Computed values

crystal & space group & method & remark & bulk elastic modulus [GPa] & experiment \\
\hline
As3 Ga2 In2 Sb1 & Amm2, orthorhombic & GGA-PBE & - & 49 & - \\
I1 P1 Zn2 & R3m, rhombohedral & PBE+D3(BJ) & - & 35 & - \\
ordered Sc₀.₅In₀.₅N & Pmmn, orthorhombic & PET-OMat-S (machine-learned potential) & - & 177 & - \\
Cl6 Cs1 Pt1 Rb1 & F4̄3m, cubic & MACE-MPA-0 (machine-learned potential) & - & 9 & - \\
Y2ScAlO6 & R-3 & MACE-MPA-0 (machine-learned potential) & - & 143 & - \\
C2 Hf1 N6 Zr7 & Pm, monoclinic & PET-OMAD-S (machine-learned potential) & - & 233 & - \\
As3 Ga4 N1 & P4̄3m, cubic & GGA-PBEsol & - & 84 & - \\
Bi1 Br6 Sb1 & R3, rhombohedral & PBE+D3(BJ) & - & 11 & - \\
Al2 As4 Ga4 P1 Sb1 & C2, monoclinic & GFN1-xTB (tight binding) & - & 61 & - \\
Al3 Ga1 N6 Sc2 & C2/m, monoclinic & GGA-PBE & - & 220 & - \\
Hg2 Te3 Zn1 & Imm2, orthorhombic & GGA-PBE & - & 38 & - \\
galena (PbS) & Fm-3m & rev-vdW-DF2 & - & 52 & bulk modulus 62 GPa (cubic, polycrystal, 293 K) \\
Ge2 Li8 O7 S1 & Pm, monoclinic & SevenNet-0+D3(BJ) (machine-learned potential) & - & 72 & - \\
Ge1 Hf1 O8 Si1 Zr1 & I4̄m2, tetragonal & MACE-MPA-0+D3(BJ) (machine-learned potential) & - & 209 & - \\
Bi1 Fe1 La1 O6 Sc1 & R3, rhombohedral & GGA-PBEsol & not the ground state & 120 & - \\
normal spinel Zn2SnO4 & Fd-3m & rigid-ion Morse (force field) & - & 159 & bulk modulus 150 GPa (inverse cubic spinel, 300 K, high-pressure synchrotron powder XRD) \\
rock-salt TaC & Fm-3m & r2SCAN+SOC & - & 340 & bulk modulus 330 GPa \\
Cs2 Nb1 O6 Sb1 & Fm3̄m, cubic & GGA-PBEsol & - & 162 & - \\
ordered InAs₀.₂₅P₀.₇₅ & P4̄3m, cubic & PET-MAD-S 1.6 (machine-learned potential) & - & 62 & - \\
AgBS2 & I-42d & GGA-PBE & - & 92 & - \\
ordered Hf₀.₅Zr₀.₅Cl₄ & P2, monoclinic & optB88-vdW & - & 17 & - \\
B2 Mo1 & P6₃/mmc, hexagonal & PET-OMAD-S (machine-learned potential) & - & 272 & B2 Mo1 (R-3m): bulk modulus 299 GPa (powder, synchrotron XRD in a diamond anvil cell) \\
C1 N5 Zr6 & Cmmm, orthorhombic & MACE-MPA-0 (machine-learned potential) & - & 246 & - \\
O4 Sn1 Ti1 & Pmmm, orthorhombic & MACE-MPA-0 (machine-learned potential) & - & 188 & - \\